Simulation summary

[PBE] orthorhombic GeSi₂O₆ in C222, -1% uniaxial strain along [001]: me* = 0.55 m0
[MACE-MPA-0 (machine-learned potential)] MoP in P-6m2, -3% uniaxial strain along [11-20], other dimensions held (remark: without LO-TO splitting): highest Γ-point phonon frequency = 238 cm-1; vs experiment: unstrained MoP (P-6m2): highest zone-centre phonon = 409 cm⁻¹ (single crystal, Raman at room temperature)